SnV6Ge in #200 was studied in r2SCAN+D3(BJ), where its theoretical E_g equals 0.00 eV.
In experiments on unstrained AlP (F-43m), the band gap is 2.45 eV (300 K, indirect absorption edge). cubic AlP (-1% uniaxial deformation along [110]) was studied in mTASK, where its theoretical E_g equals 2.71 eV.
Within HSEsol, Mg2SeTe in #166 (-0.8% equibiaxial strain in (0001)) is found to have a theoretical E_g of 1.05 eV.
When NbScO4 (P2/c) is measured, the band gap is 4.8 eV (monoclinic wolframite-type, powder, UV-vis diffuse reflectance). Within r2SCAN, wolframite-type NbScO4 in #13 is found to have a theoretical E_g of 3.98 eV.
Within GW (G0W0 from HSE06), H2HgNCl in Pmma (+1% uniaxial strain along [010]) is found to have a theoretical E_g of 5.09 eV.
Bi2Ni in #12 was studied in LDA, where its theoretical E_g equals 0.00 eV.
RhLiNa2H6 in #164 was studied in HSE06, where its theoretical E_g equals 3.94 eV.
CuCo3NbTa in #160 was studied in HSE12s, where its theoretical E_g equals 0.00 eV.
Zn4HgSe2Te3 in #160 was studied in HISS, where its theoretical E_g equals 0.97 eV.
CuLuYO2 in #107 was studied in PBEsol, where its theoretical E_g equals 0.00 eV.
K2SnBrI3 in Immm was studied in DD-r2SCANH+SOC, where its theoretical E_g equals 1.37 eV.
Within PBEsol, Ta2CB in #164 is found to have a theoretical E_g of 0.00 eV.